1. VFeSb (space group P63/mmc), uniaxial [1-100] strain of +3%: GGA-PBEsol a 4.417 Å, lattice parameter c 5.171 Å, calculated density 8.901 g cm⁻³, nearest-neighbor distance averaged over all atoms 2.536 Å, shortest center-to-vertex distance in the Sb coordination polyhedron 2.512 Å, distance from antimony to the furthest atom in its first coordination sphere 2.866 Å
2. ZnSnSb2 (space group I-42d), under biaxial strain of +1.2% in the (001) plane: r²SCAN a 6.387 Å, lattice parameter c 12.52 Å, calculated density 5.559 g cm⁻³, nearest-neighbor distance averaged over all atoms 2.705 Å, shortest center-to-vertex distance in the Sn coordination polyhedron 2.843 Å, distance from tin to the furthest atom in its first coordination sphere 2.843 Å; vs experimental value: unstrained ZnSnSb2 (chalcopyrite, I-42d): a = 6.273, c = 12.546 Å (298 K), density = 5.752 g/cm³ (X-ray)
3. InBiS2 (space group C2/m), at 2 GPa: GGA-PBEsol a 16.85 Å, unit-cell edge length b 3.698 Å, lattice parameter c 6.346 Å, calculated density 6.565 g cm⁻³, nearest-neighbor distance averaged over all atoms 2.606 Å, shortest center-to-vertex distance in the S coordination polyhedron 2.563 Å
4. InGa2Sn (space group P4/mmm): r²SCAN a 5.371 Å, lattice parameter c 3.134 Å, calculated density 6.849 g cm⁻³, nearest-neighbor distance averaged over all atoms 3.109 Å
5. InGa4Sb5 (space group R3m): r²SCAN a 4.396 Å, lattice parameter c 53.94 Å, calculated density 5.532 g cm⁻³, nearest-neighbor distance averaged over all atoms 2.669 Å, shortest center-to-vertex distance in the Ga coordination polyhedron 2.648 Å, distance from gallium to the furthest atom in its first coordination sphere 2.680 Å
6. Al3P2Sb (space group I-4m2): r²SCAN a 4.034 Å, lattice parameter c 17.11 Å, calculated density 3.158 g cm⁻³, nearest-neighbor distance averaged over all atoms 2.439 Å, shortest center-to-vertex distance in the Al coordination polyhedron 2.405 Å, distance from aluminum to the furthest atom in its first coordination sphere 2.607 Å
7. Ta2MoN3 (space group R32), uniaxial [0001] strain of +2%: r²SCAN a 5.035 Å, lattice parameter c 8.738 Å, calculated density 12.98 g cm⁻³, nearest-neighbor distance averaged over all atoms 2.214 Å, shortest center-to-vertex distance in the N coordination polyhedron 2.210 Å, distance from nitrogen to the furthest atom in its first coordination sphere 2.230 Å
8. KCaBiI6 (space group P312): r²SCAN a 7.982 Å, lattice parameter c 7.646 Å, calculated density 4.132 g cm⁻³, nearest-neighbor distance averaged over all atoms 3.153 Å, shortest center-to-vertex distance in the Bi coordination polyhedron 3.100 Å, distance from bismuth to the furthest atom in its first coordination sphere 3.100 Å
9. RuB2-type OsB2, under biaxial strain of +1% in the (001) plane: r²SCAN a 2.903 Å, unit-cell edge length b 4.730 Å, lattice parameter c 4.060 Å, calculated density 12.62 g cm⁻³, nearest-neighbor distance averaged over all atoms 1.952 Å, shortest center-to-vertex distance in the Os coordination polyhedron 2.166 Å; vs experimental value: OsB2 (orthorhombic, Pmmn): a = 4.685, b = 2.873, c = 4.077 Å (powder XRD, on the paper's own axes); unstrained OsB2 (orthorhombic, Pmmn): density = 12.83 g/cm³ (theoretical density)
10. ZnTe (space group P6422): r²SCAN a 4.299 Å, lattice parameter c 9.718 Å, calculated density 6.182 g cm⁻³, nearest-neighbor distance averaged over all atoms 2.691 Å, mean Zn–neighbor distance (4 nearest neighbors) 2.691 Å; vs experimental value: ZnTe (F-43m): density = 5.636 g/cm³ (300 K)
11. Al3NAs2 (space group I-4m2), at 16 GPa: r²SCAN a 3.632 Å, lattice parameter c 14.16 Å, calculated density 4.354 g cm⁻³, nearest-neighbor distance averaged over all atoms 2.120 Å, shortest center-to-vertex distance in the N coordination polyhedron 1.938 Å, distance from nitrogen to the furthest atom in its first coordination sphere 1.938 Å
12. Ba2MgF6 (space group P-3m1): r²SCAN a 5.747 Å, lattice parameter c 4.491 Å, calculated density 5.338 g cm⁻³, nearest-neighbor distance averaged over all atoms 2.156 Å
13. Fr6Se2IBr (space group P-6m2): r²SCAN a 8.696 Å, lattice parameter c 9.063 Å, calculated density 4.764 g cm⁻³, nearest-neighbor distance averaged over all atoms 3.618 Å, shortest center-to-vertex distance in the Br coordination polyhedron 4.349 Å, distance from bromine to the furthest atom in its first coordination sphere 4.349 Å
14. Co3NiSi4 (space group R3): r²SCAN a 6.211 Å, lattice parameter c 7.642 Å, calculated density 6.787 g cm⁻³, nearest-neighbor distance averaged over all atoms 2.302 Å
15. Pb5Se4Te (space group R-3m): r²SCAN a 4.419 Å, lattice parameter c 54.09 Å, calculated density 8.058 g cm⁻³, nearest-neighbor distance averaged over all atoms 3.110 Å
16. Hf4GaC2Se (space group P-6m2): r²SCAN a 3.356 Å, lattice parameter c 13.15 Å, calculated density 11.47 g cm⁻³, nearest-neighbor distance averaged over all atoms 2.424 Å